Simulation summary

[rSCAN] zinc-blende GaP (space group F-43m): calculated largest energy gap near the Fermi level = 1.970 eV, calculated energy gap between occupied and unoccupied states = 1.970 eV; vs experiment: band gap 2.3 eV (p-type)
[GFN1-xTB (tight binding)] Mo2SSe3 (space group P3m1), neutral S self-interstitial, 24-atom host supercell (remark: doubtful: it relaxed to a cell whose proportions differ from the given one's by over 8%): calculated largest energy gap near the Fermi level = 0.524 eV, calculated energy gap between occupied and unoccupied states = 0.524 eV
[BLYP] Mg2Zn3O5 (space group R3m), Al-on-Zn substitution (site 2 of 3), substituted fraction x = 1/9: calculated largest energy gap near the Fermi level = 1.260 eV, calculated energy gap between occupied and unoccupied states = 0.000 eV; vs experiment: Zn0.6Mg0.4O (alloy, wurtzite, P63mc): optical gap 4.35 eV (film, 298 K, approximate, excitonic absorption edge, barrier layers, optical transmittance)
[HSE06@PBE] InGaO3 (space group R-3): calculated largest energy gap near the Fermi level = 2.980 eV, calculated energy gap between occupied and unoccupied states = 2.980 eV; vs experiment: InGaO3 (β-Ga2O3 type, C2/m): band gap 3.3 eV (approximate)
[PBE+D3] 3R-GaSe: calculated largest energy gap near the Fermi level = 0.721 eV, calculated energy gap between occupied and unoccupied states = 0.721 eV; vs experiment: band gap 2.0 eV
[DFT (LDA)] Sb2Te3, nanosheet, at an in-plane biaxial strain of -0.5%: calculated largest energy gap near the Fermi level = 0.691 eV, calculated energy gap between occupied and unoccupied states = 0.691 eV
[HSE06@PBE] GeSiO4 (space group C2221), neutral O vacancy (site 2 of 2), 24-atom cell: calculated largest energy gap near the Fermi level = 6.198 eV, calculated energy gap between occupied and unoccupied states = 6.198 eV
[DFT-r2SCAN] MnIn2O4 (space group I4_1/amd): calculated largest energy gap near the Fermi level = 0.982 eV, calculated energy gap between occupied and unoccupied states = 0.982 eV
[HSE06@PBE] alpha-quartz SiO2 (space group P3121), neutral O vacancy, 27-atom cell: calculated largest energy gap near the Fermi level = 6.964 eV, calculated energy gap between occupied and unoccupied states = 6.964 eV; vs experiment: undoped SiO2 (quartz, P3121): band gap 9.0 eV (approximate)
[DFT (LDA)] ZrSnGeSi3N8 (space group R3m), neutral N vacancy (next to 1 Ge, 2 Si and 1 Zr), 28-atom host supercell (remark: doubtful: the moment doesn't fit the electron count, so bands are partly filled on this k-mesh): calculated largest energy gap near the Fermi level = 1.153 eV, calculated energy gap between occupied and unoccupied states = 0.000 eV
[DFT-PBE] Na2HCl (space group R-3m), -0.8% biaxial strain in the (0001) plane ({111} of the parent cubic lattice): calculated largest energy gap near the Fermi level = 4.161 eV, calculated energy gap between occupied and unoccupied states = 4.161 eV
[DFT-PBE] Li16Nb2N8O (space group R-3), neutral Li vacancy (next to 5 Li and 4 N), 27-atom host supercell: calculated largest energy gap near the Fermi level = 3.357 eV, calculated energy gap between occupied and unoccupied states = 0.000 eV
[GFN1-xTB (tight binding)] GeSi9 (space group R3m), P substituting for Ge, 1 in 4: calculated largest energy gap near the Fermi level = 0.418 eV, calculated energy gap between occupied and unoccupied states = 0.000 eV
[DFT (LDA)] paraelectric SbSI, Si-on-Sb substitution, substituted fraction x = 1/8 (remark: doubtful): calculated largest energy gap near the Fermi level = 0.547 eV; vs experiment: undoped SbSI (paraelectric, Pnma): optical gap 1.95 eV (300 K, optical absorption edge)
[DFT-HSE06] HfSnS4 (space group Imma), Cr substituting for Sn, 1 in 4 (remark: doubtful: the moment doesn't fit the electron count, so bands are partly filled on this k-mesh): calculated largest energy gap near the Fermi level = 0.641 eV, calculated energy gap between occupied and unoccupied states = 0.000 eV, net μ_spin per cell = 2.5 μB, maximum spin magnetic moment on a single atom = 2.974 μB
[DFT-HSE06] Sc3Al2N5 (space group C2/m): calculated largest energy gap near the Fermi level = 1.538 eV, calculated energy gap between occupied and unoccupied states = 1.538 eV
[DFT-HSE06] AlGaMgO4 (space group R3m), Ge substituting for Al, 1 in 4: calculated largest energy gap near the Fermi level = 2.093 eV, calculated energy gap between occupied and unoccupied states = 0.000 eV
[HSE06@PBE] mullite-type Bi2Al4O9, neutral O vacancy (site 3 of 4), 30-atom host supercell: calculated largest energy gap near the Fermi level = 2.269 eV, calculated energy gap between occupied and unoccupied states = 2.269 eV
[DFT-PBEsol] InGaAlAs3 (space group P3m1), Cd-on-Ga substitution, substituted fraction x = 1/4: calculated largest energy gap near the Fermi level = 0.256 eV, calculated energy gap between occupied and unoccupied states = 0.000 eV
[WC] Mg2ZnO3 (space group P-1), neutral Mg vacancy (site 1 of 2), 24-atom host supercell (remark: doubtful: the moment doesn't fit the electron count, so bands are partly filled on this k-mesh): calculated largest energy gap near the Fermi level = 2.654 eV, calculated energy gap between occupied and unoccupied states = 0.000 eV
[BLYP] theta-Al2O3 (space group C2/m), neutral O vacancy (site 2 of 3), 30-atom host supercell: calculated largest energy gap near the Fermi level = 3.698 eV, calculated energy gap between occupied and unoccupied states = 3.698 eV; vs experiment: undoped Al2O3 (θ, C2/m): band gap 7.4 eV
[DFT-PBE] antifluorite Li2Te (space group Fm-3m), As-on-Te substitution, with 12.5% arsenic (remark: doubtful: the moment doesn't fit the electron count, so bands are partly filled on this k-mesh): calculated largest energy gap near the Fermi level = 2.508 eV, calculated energy gap between occupied and unoccupied states = 0.000 eV
[DFT-PBE] inverse spinel MgGa2O4 (space group Imma), neutral Ga on the Mg site, 28-atom host supercell: calculated largest energy gap near the Fermi level = 2.235 eV, calculated energy gap between occupied and unoccupied states = 0.000 eV
[DFT-PBE] SiGe (space group P3m1), B-on-Si substitution (next to 3 Ge and 1 Si), substituted fraction x = 1/12: calculated largest energy gap near the Fermi level = 0.427 eV, calculated energy gap between occupied and unoccupied states = 0.000 eV; vs experiment: Si0.5Ge0.5 (alloy, amorphous): optical gap 1.43 eV (film, hydrogenated a-Si,Ge:H, about 50 at.% Ge, magnetron sputtered, Tauc plot)
[DFT-PBE] BiInSe3, Ca-on-In substitution in a sheet, at an equibiaxial in-plane strain of -0.8%, 1 of every 7 replaced: calculated largest energy gap near the Fermi level = 1.179 eV, calculated energy gap between occupied and unoccupied states = 0.000 eV
[B3LYP] wurtzite AlP (space group P63mc): calculated largest energy gap near the Fermi level = 3.415 eV, calculated energy gap between occupied and unoccupied states = 3.415 eV; vs experiment: AlP (F-43m): band gap 2.45 eV (300 K, indirect)
[DFT-PBEsol] corundum-type In2O3 (space group R-3c): calculated largest energy gap near the Fermi level = 1.150 eV, calculated energy gap between occupied and unoccupied states = 1.150 eV; vs experiment: band gap 3.0 eV (corundum type, approximate)
[DFT-PBEsol] Zn3TeO6 (space group R3) (remark: doubtful): calculated largest energy gap near the Fermi level = 1.437 eV
[PBE+D3] Cu3TeS3Cl (space group R3m), neutral Te vacancy, 32-atom host supercell: calculated largest energy gap near the Fermi level = 0.568 eV, calculated energy gap between occupied and unoccupied states = 0.000 eV
[HSE06@PBE] AlAs (space group Cmc2_1), Ga-on-Al substitution, -1% (10-10) epitaxial strain, dopant fraction 1/16: calculated largest energy gap near the Fermi level = 2.163 eV, calculated energy gap between occupied and unoccupied states = 2.163 eV; vs experiment: undoped AlAs (phase not stated): band gap 2.24 eV (4 K)
[DFT-PBE] wurtzite AlN, neutral N vacancy, 36-atom host supercell: calculated largest energy gap near the Fermi level = 2.713 eV, calculated energy gap between occupied and unoccupied states = 0.000 eV; vs experiment: undoped AlN (wurtzite, P63mc): band gap 5.9 eV (300 K)
[HSE06@PBE] Pb2CdS2Se (space group P-3m1): calculated largest energy gap near the Fermi level = 1.046 eV, calculated energy gap between occupied and unoccupied states = 1.046 eV